First-principles data

According to r²SCAN, GaZr₄P₂Te₄ in P2/m has a cell volume per atom of 25 Å³/atom.
At the r²SCAN level, La₁₆ThScZn₁₈Si₁₈ in P6̄ shows a cell volume per atom of 22 Å³/atom.
According to r²SCAN+rVV10, NaAgSnTe2 in Pnma has a cell volume per atom of 29 Å³/atom.
At the r²SCAN+U level, Co₈WO₄(SO₄)₇ in Cmm2 shows a cell volume per atom of 11 Å³/atom.
At the r²SCAN level, neodymium tantalate in I222 shows a cell volume per atom of 14 Å³/atom. Experimentally, NdTaO4 (C2/c) has a volume of 13.06 Å³/atom (diffraction).
At the r²SCAN level, HfZr7AgAl2Pb4N4 in Pm shows a cell volume per atom of 19 Å³/atom.
At the r²SCAN+rVV10 level, Na₂CuVS₄ in Fddd shows a cell volume per atom of 21 Å³/atom.
At the r²SCAN+U+rVV10 level, PbCu₂O₃ in C2/m shows a cell volume per atom of 14 Å³/atom.
According to r²SCAN, Sc₃Hf₁₁C₁₃ in R3̄m has a cell volume per atom of 13 Å³/atom.
At the r²SCAN level, RbLaThTiO6 in P4/nmm shows a cell volume per atom of 15 Å³/atom.
At the r²SCAN level, gallium molybdate in R3̄ shows a cell volume per atom of 16 Å³/atom.
At the r²SCAN level, MgThGe₃O₉ in R3̄ shows a cell volume per atom of 11 Å³/atom.
According to r²SCAN+rVV10, Pb8Tb18TiI18 in Cm has a cell volume per atom of 35 Å³/atom.
At the r²SCAN level, Sr₅Y₂Pd₁₇ in Cmm2 shows a cell volume per atom of 19 Å³/atom.
According to r²SCANh, Hf11TiN16 in P-4 has a cell volume per atom of 11 Å³/atom.
At the r²SCAN+rVV10 level, Sr4YAlO6Cl2 in Pmma shows a cell volume per atom of 16 Å³/atom.
According to r²SCAN, Co₂WGa in Fm3̄m has a cell volume per atom of 13 Å³/atom.
According to r²SCAN, NiRu₇B₁₆ in Imm2 has a cell volume per atom of 9 Å³/atom.
According to r²SCAN+rVV10, LiIn2AlSb2Te2 in P-421m has a cell volume per atom of 32 Å³/atom.
At the r²SCAN level, Mn₂Ni₃Al₅ in C2/m shows a cell volume per atom of 12 Å³/atom.
According to r²SCAN, SmZr₂N₃ in P3̄m1 has a cell volume per atom of 13 Å³/atom.
According to r²SCAN, Ti₃NbC₄ in Cmmm has a cell volume per atom of 10 Å³/atom.
At the r²SCAN level, GdMgAlO₄ in P2₁/c shows a cell volume per atom of 10 Å³/atom.
At the r²SCAN+rVV10 level, Ac₂C₂N in P4/nmm shows a cell volume per atom of 20 Å³/atom.
At the PBEsol level, Na₂BaGeTe₄ in I4̄2m shows a cell volume per atom of 34 Å³/atom.
According to r²SCAN, Co₃Pt in P2/m has a cell volume per atom of 12 Å³/atom.
At the r²SCAN level, SrCa2SnTe4 in Cm shows a cell volume per atom of 34 Å³/atom.
At the r²SCAN+rVV10 level, (As₄S₆)(S₈)₃ in R3 shows a cell volume per atom of 28 Å³/atom.
According to r²SCAN+rVV10, indium monosulfide in Cm has a cell volume per atom of 26 Å³/atom. Experiment gives InS (Pnnm) a volume of 23.29 Å³/atom (diffraction).
According to r²SCAN, Gd₂Mg₃Si₃O₁₂ in I4₁/acd has a cell volume per atom of 11 Å³/atom.
According to PBEsol, CsAgHg2Si2Te6 in P-1 has a cell volume per atom of 36 Å³/atom.
According to r²SCAN, YZrN₂ in R3̄m has a cell volume per atom of 13 Å³/atom.